First-principles data

| compound | symmetry | case | functional | remark | volume [Å³ per atom] | experimental value |
|---|---|---|---|---|---|---|
| NiAs-type TiS | - | - | LAK | - | 15 | volume 15.18 Å³/atom (diffraction) |
| Zn2HfSnO6 | R3, No. 146 | - | PBE | - | 12 | - |
| LaIn3 | Pm-3m, No. 221 | - | AM05 | - | 26 | - |
| InAlPSb | Pmm2 | - | MACE-MPA-0 (machine-learned potential) | - | 28 | - |
| Cd2HgBr3I3 | I-4m2 | at 0.5 GPa | PBE+D3(BJ) | - | 32 | - |
| Ni2Cu3 | C2/m, No. 12 | - | PET-OMat-S (machine-learned potential) | - | 11 | - |
| Ga2AlAs3 | P-4m2 | +3% biaxial strain in the (110) plane | PET-MAD-S 1.6 (machine-learned potential) | - | 24 | - |
| PtCu3 | C2/m, No. 12 | -0.75% (100) biaxial strain | PBEsol | - | 12 | - |
| PdAg2Cu3Sn2 | Pm, No. 6 | -1.6% uniaxial deformation along [100] | LDA | - | 15 | - |
| Cu3TaSe3S | R3m | - | PET-OMat-S (machine-learned potential) | - | 23 | - |
| MoSeTe | P-6m2 | +2.4% biaxial strain in the (0001) plane | LDA | - | 22 | - |
| TiZrN2 | P-6m2 | - | PBE | - | 11 | - |
| NbMoS4 | P-6m2, No. 187 | +1% uniaxial deformation along [1-100] | PBE+D3(BJ) | - | 18 | - |
| 4H-Ge | - | - | PBE | - | 24 | Ge (Fd-3m): volume 22.63 Å³/atom (diffraction) |
| GeSi3 | C2/m, No. 12 | under 1 GPa | PET-OMat-S (machine-learned potential) | - | 21 | - |
| B3AsSb2 | P3m1 | - | r²SCAN+D3(BJ)-ATM | - | 16 | - |
| ScAg | P4/nmm, No. 129 | - | PET-OMAD-S (machine-learned potential) | - | 20 | ScAg (Pm-3m): volume 19.86 Å³/atom (diffraction) |
| K2NaCl3 | I4/mmm, No. 139 | - | PBE | - | 29 | - |
| TiAu2 | I4/mmm | +0.8% biaxial strain in the (001) plane | r2SCAN | - | 17 | unstrained TiAu2 (I4/mmm): volume 16.74 Å³/atom (diffraction) |
| SiO2 | C2, No. 5 | - | PET-OMat-S+D3(BJ) (machine-learned potential) | - | 17 | SiO2 (P3221): volume 12.55 Å³/atom (diffraction) |
| NbSiC2 | P3m1, No. 156 | - | MACE-MPA-0 (machine-learned potential) | - | 12 | - |
| Sc5InN6 | C2/m, No. 12 | +1.6% (001) biaxial strain | PET-OMAD-S (machine-learned potential) | - | 12 | - |
| MnFePt6 | P4/mmm, No. 123 | +3% (001) biaxial strain | PET-OMat-S (machine-learned potential) | - | 15 | - |
| WMoS3Se | P3m1, No. 156 | - | GFN1-xTB (tight binding) | doubtful: it relaxed to a cell whose proportions differ from the given one's by over 8% | 18 | - |